Calculated properties

C6H10BrNPbS2 [P-1, no. 2] | vdW-DF3-opt1 | computed Eg (direct): 3.068 eV
SnF4 (tin(IV) fluoride) [C2/c, no. 15], at 4 GPa | HSE06+D3 | average volume per atom: 10.9 Å³/atom [experimental value: SnF4 (I4/mmm) at ambient pressure: volume = 13.01 Å³/atom (diffraction)]